DFT results

| Crystal | Symmetry | System | measured | Theory | Remark | Formation enthalpy [eV/atom] |
|---|---|---|---|---|---|---|
| Fe4TbSi2 | Pmn21 | - | - | DFT (PBE) | - | -0.5 |
| ReSnSe4 | P-3m1 | - | - | rev-vdW-DF2 | - | -0.1 |
| InBSi | P63/mmc | - | - | PET-OMAD-S (machine-learned potential) | - | 0.3 |
| YNb | P-6m2 | - | - | PET-OMAD-S (machine-learned potential) | - | 0.5 |
| NbGe2 | I4/mmm | started as MoSi2 type | NbGe2 (hexagonal, P6222): formation enthalpy = -87.1 kJ/mol (298 K, derived from disproportionation temperature and thermodynamic data) | DFT (PBEsol) | doubtful: it includes the strain energy of another functional's geometry | -0.4 |
| ZrGeN2 | R-3m | - | - | DFT (PBEsol) | - | -0.7 |
| HfSnGe2 | R3m | - | - | DFT (PBEsol) | - | -0.1 |
| Al6CoRu3 | P3m1 | - | - | DFT (PBE) | doubtful: it includes the strain energy of another functional's geometry | -0.4 |
| Ga3AlO6 | R3 | - | - | DFT (PBEsol) | - | -2.2 |
| Na2KSbBr6 | P4/m | - | - | PBE+D3(BJ) | - | -1.3 |
| Mg2Y | P63/mmc | - | formation enthalpy = -36.01 kJ/mol, or -0.1244 eV/atom (calorimetry) | DFT-LDA | - | -0.1 |
| Cd3CSe | Pmmm | - | - | MACE-MPA-0 (machine-learned potential) | doubtful: it relaxed to a cell whose proportions differ from the given one's by over 8% | 0.5 |
| ZrHf | Cmmm | - | - | PET-OMAD-S (machine-learned potential) | - | 0.1 |
| Mg2Bi | P-6m2 | - | - | DFT (PBE) | - | 0.0 |
| SbB3O6 | C2 | - | - | LAK | - | -2.3 |
| Pt2NiRu | P4/mmm | - | - | RPBE | - | 0.1 |
| NiZrSi2 | Pmc21 | - | - | DFT (PBEsol) | - | -0.5 |
| Ga3In2P2As3 | Imm2 | - | - | PET-OMAD-S (machine-learned potential) | - | -0.3 |
| Ni3Hf | R-3m | - | Ni3Hf (P63/mmc): formation enthalpy = -200 kJ/mol, or -0.52 eV per atom | DFT (PBEsol) | - | -0.5 |
| Zn3SeTe2 | Imm2 | - | - | r2SCAN meta-GGA | doubtful: it includes the strain energy of another functional's geometry | -0.6 |
| YScInN3 | C2/m | - | - | r2SCAN meta-GGA | - | -1.4 |
| PtZrSi2 | Pmc21 | - | - | DFT (PBEsol) | - | -0.7 |
| InSc4AlN6 | C2/m | - | - | r2SCAN meta-GGA | - | -1.6 |
| In3As2Sb | Cm | Cm-ordered, unlike-pair fraction 50% | - | r2SCAN meta-GGA | - | -0.3 |